| compound | space group | system | method | computed bandgap [eV] | measured |
|---|---|---|---|---|---|
| Y3Fe2Au | P4/mmm | - | r2SCAN | 0.00 | - |
| Mo3Mg | Pm-3n | on the lattice of Mo3Zn | HISS | 0.00 | - |
| C4Cl4S3 | P-1, triclinic | at 1 GPa | GW (G0W0 from PBE) | 4.16 | - |
| WTa4 intermetallic | C2/m, monoclinic | - | GAM | 0.00 | - |
| Rh4Ni5 intermetallic | I4/mmm, tetragonal | - | rMS-RPBEl | 0.00 | - |
| Mg2ZnHgSe4 | Cm | +2% uniaxial strain along [100] | HSE06 | 1.90 | - |
| Zr3Ta3In2 intermetallic | I4mm, tetragonal | on the lattice of Ta3Nb3In2 | r2SCAN | 0.00 | - |
| Pd2Pt13 intermetallic | P-1, triclinic | - | HSE06 | 0.00 | - |
| Al5As4In2P3 | R3m, rhombohedral | at 2 GPa | PBE0-1/3 | 2.53 | - |
| Fe3Al | Fm-3m | -0.75% uniaxial strain along [110] | HSE06 | 0.00 | unstrained Fe3Al (Fm-3m): band gap 0 eV (metallic, no gap) |
| Ag2CuPS4 | Ama2, orthorhombic | - | PBEsol | 0.96 | - |
| KMoBr6 (potassium molybdenum bromide) | R-3m, rhombohedral | on the lattice of RbMoBr6 | HSEsol | 0.96 | - |
| MoP2 | Cmc21 | at 3 GPa | HSE06 | 0.00 | MoP2 (orthorhombic Cmc21) at ambient pressure: band gap 0 eV (metallic, no gap) |
| C8H7ClO2Ru | P-1, triclinic | +1% biaxial strain in the (001) plane | r2SCAN | 2.94 | - |
| CS2 | Pnma, orthorhombic | - | DD-r2SCANH | 5.80 | - |
| TiV2Ga3 | Cmmm | - | HSE06 | 0.00 | - |
| Gd2MoO6 (gadolinium molybdenum oxide) | I-42m, tetragonal | at 8 GPa | HSE06 | 4.64 | Gd2MoO6 (C2/c) at ambient pressure: band gap 3.28 eV (powder, absorption edge from reflection spectrum) |
| TiPtRu2 intermetallic | P2_1/m, monoclinic | - | HSE12s | 0.00 | - |
| Ti2Co3Al3 | P4mm | - | LDA | 0.00 | - |
| Rb2FeSe2O6 | R-3m | - | HSE06 | 3.60 | - |
| Ag2GeS3 | Cmc2_1, orthorhombic | - | LC-ωPBE | 6.91 | optical gap 2.04 eV (extrapolated as for an indirect gap, at an unstated temperature, by diffuse reflectance, on a polycrystalline sample) |
| Ba3GeO | Pm-3m, cubic | - | AM05 | 0.00 | Ba3GeO (Pnma): optical gap 0.58 eV (at an unstated temperature, by diffuse reflectance, on a polycrystal) |
| Lu6Se5 | C2/m | +1.6% biaxial strain in the (001) plane, other dimensions held | SOGGA | 0.00 | - |
| Ga3PAs2 | C2/m | C2/m order with 56% unlike pairs | HSE06 | 0.00 | - |
| Cs2LiRhF6 (cesium lithium rhodium fluoride) | P-3m1, trigonal | +2% uniaxial strain along [11-20] | WC | 2.25 | - |
| IrCo5Ni4 | P3m1 | at 2.5 GPa | PBEsol | 0.00 | - |
| α-GeSe | - | at 2 GPa | HSE12 | 1.44 | GeSe (orthorhombic, Pnma) at ambient pressure: band gap 1.14 eV (single crystal) |
| Al2SSeTe | P1, triclinic | - | HSE06 | 2.15 | - |
| Rb2MgHgF6 (rubidium magnesium mercury fluoride) | Fm-3m, cubic | - | HSE06 | 4.94 | - |
| ZrTiIr4Cu2 | P4/mmm | +1% biaxial strain in the (100) plane | PBEsol | 0.00 | - |
| C22H12S4 | P-1, triclinic | at 4 GPa | LDA | 1.28 | - |
| Au2CdS4Si | Pmn2_1, orthorhombic | - | r2SCAN | 1.75 | - |